As measured, HfN (Fm-3m) has a Debye temperature of 291 K (NaCl type, 298 K, diffraction, X-ray Debye-Waller factors). Within PET-OMAD-S (machine-learned potential), rock-salt HfN (space group Fm-3m) is found to have a v_L (polycrystal) of 5.830 km/s, a transverse wave speed c_T in a polycrystalline solid of 3.379 km/s and a Debye characteristic temperature from elastic data of 496.5 K. In the lab, AlN (P63mc) shows a longitudinal speed of sound of 10400 m/s (single crystal, thickness extensional mode), a transverse speed of sound of 6.4 km/s (from the single-crystal elastic constants) and a Debye temperature of 1150 K (298 K). Within DFT (r2SCAN), wurtzite AlN (space group P6_3mc) is found to have a v_L (polycrystal) of 10.92 km/s, a transverse wave speed c_T in a polycrystalline solid of 6.391 km/s and a Debye characteristic temperature from elastic data of 967.0 K. NaIn3 (space group Pm-3m) was studied in PET-MAD-S 1.6 (machine-learned potential), where its v_L (polycrystal) equals 2.896 km/s, its transverse wave speed c_T in a polycrystalline solid equals 1.534 km/s and its Debye characteristic temperature from elastic data equals 174.3 K. Measurements on Pt (Fm-3m) find a longitudinal speed of sound of 3.96 km/s (polycrystal, 293 K), a transverse speed of sound of 1690 m/s (fcc) and a Debye temperature of 229 K (calorimetric, low-temperature limit). Within MACE-MPA-0 (machine-learned potential), face-centered cubic Pt is found to have a v_L (polycrystal) of 3.914 km/s, a transverse wave speed c_T in a polycrystalline solid of 1.544 km/s and a Debye characteristic temperature from elastic data of 207.9 K.